Simulation summary

Crystal	Space group	System	Theory	Remark	Result	observed
trigonal Sn$_{3}$Ge$_{5}$	P3m1	neutral V$_{\mathrm{Sn}}$ (next to 4 Sn), calculated in a cell of 32 atoms	GGA-PBE	-	average nearest-neighbor outward relaxation at the defect site -0.566 Å; largest host-atom relaxation distance 0.608 Å	-
orthorhombic AlGa$_{2}$As$_{2}$Sb	Pmn2$_{1}$	-	GGA-PBEsol	-	V/N 25 Å³/atom	-
tetragonal Ta$_{2}$HfC$_{3}$	I4/mmm	neutral Ta$_{\mathrm{Hf}}$, relative to the pure elements, supercell of 30 atoms	r²SCAN	-	ΔE$_{f}$ 0.9 eV	-
InP	-	(110) slab, ~8 Å thick, outermost P replaced by Sb	GGA-PBE	-	calculated min. direct gap 0.644 eV	-
trigonal SnSi$_{5}$C$_{6}$	P3m1	neutral V$_{\mathrm{Si}}$ (site 2 of 5), calculated in a cell of 36 atoms	GGA-PBE	doubtful: the moment doesn't fit the electron count, so bands are partly filled on this k-mesh	total spin moment per cell 0.717 μ_B; maximum site-projected spin moment 0.198 μ_B	-
cubic GaSc$_{3}$N$_{4}$	Pm$\bar{3}$m	-	PBE0	doubtful: it includes the strain energy of another functional's geometry	mixing energy relative to ScN and GaN in the Fm$\bar{3}$m structure 64.64 meV atom⁻¹	-
monoclinic Si$_{5}$C$_{3}$Ge$_{2}$	Cm	neutral Ge$_{\mathrm{i}}$, relative to the pure elements, supercell of 30 atoms	GGA-PBE	-	ΔE$_{f}$ 4.5 eV	-
trigonal PtAs$_{2}$	P$\bar{3}$m1	-	r²SCAN	-	formation energy from the elements -0.2 eV per atom	PtAs2 (Pa-3): formation enthalpy = -175.7 kJ/mol (powder, 298 K, torsion effusion decomposition pressures)
monoclinic Zn$_{2}$CdO$_{3}$	Cm	-	SevenNet-l3i5 (machine-learned potential)	-	formation energy from the elements -1.3 eV per atom	-
rhombohedral ZnPbSe$_{2}$	R3m	freestanding sheet, 4 layers thick	HSE03	doubtful	electron affinity 4.9 eV	-
(100) monoclinic VCsAs$_{2}$Te$_{7}$ surface	C2	film 10.6 angstroms in thickness	GGA-PBE	-	surface energy per unit area 0.2 J/m²	-
(100) tetragonal Pd$_{2}$CaSi$_{2}$ surface	I4/mmm	film 8.3 angstroms in thickness	LDA	-	work function φ 4.1 eV	-
rock salt SnSe	-	-	GGA-PBE	-	lattice constant a 6.057 Å; mass density 5.908 g/cm^3; mean nearest-neighbour distance 3.029 Å; minimum distance between any two atoms 3.029 Å	a = 6.023 Å (NaCl type); SnSe (Pnma): density = 6.2 g/cm³
(10$\bar{1}$0) epsilon-TaN surface	P$\bar{6}$2m	film 7.5 angstroms in thickness	PET-OMAD-S (machine-learned potential)	-	surface energy per unit area 2.5 J/m²	-
rhombohedral Zn$_{2}$BeMg$_{2}$S$_{5}$	R3m	As$_{\mathrm{S}}$ (next to 1 Be and 3 Zn), 1 in every 20 substituted	LDA	doubtful: the moment doesn't fit the electron count, so bands are partly filled on this k-mesh	total spin moment per cell 0.555 μ_B; maximum site-projected spin moment 0.237 μ_B	-
ordered InGa0.5Al0.5O3	R3, No. 146	-	GGA-PBE	-	calculated largest energy gap near the Fermi level 1.918 eV; calculated energy gap between occupied and unoccupied states 1.918 eV	-
Zr3Al	Pm-3m	-	LDA	doubtful: it includes the strain energy of another functional's geometry	formation energy from the elements -0.3 eV per atom	-
(001) orthorhombic NbPS surface	Immm	film 11.9 angstroms in thickness	GGA-PBEsol	-	mean nearest-neighbour distance 2.436 Å; geometric slab thickness excluding atomic radii 10.62 Å; minimum distance between any two atoms 2.245 Å	-
Cd2ZnS3	C2	(100) surface, 18.0 Å film	Stillinger-Weber (force field)	-	surface energy per unit area 1.0 J/m²	-
monoclinic Si$_{6}$CN$_{7}$	Pm	closely spaced dopants	GGA-PBEsol	doubtful	total spin moment per cell 2 μ_B	-
zinc blende CdSe	-	Cl$_{\mathrm{Se}}$, 1 in every 16 substituted	r²SCAN	-	lattice constant a 6.164 Å; average bond length at the dopant site (4 nearest neighbors) 2.818 Å; atomic volume change ΔΩ/Ω$_{0}$ 1.273 %	-
W2C	P-31m	neutral C vacancy (site 1 of 2), 27-atom cell	r²SCAN	-	DOS near E$_{F}$ (about ±0.4 eV) 0.470 states/eV per atom	-
tetragonal Si$_{4}$C$_{3}$Ge	I$\bar{4}$2m	P$_{\mathrm{C}}$ (site 1 of 2), 1 in every 12 substituted	rSCAN	doubtful: it includes the strain energy of another functional's geometry	ΔE$_{sub}$ 0.1 eV	-
(100) Rh2O3(II)-type In$_{2}$O$_{3}$ surface	-	film 4.0 angstroms in thickness	GGA-PBEsol	-	surface energy per unit area 1.2 J/m²	-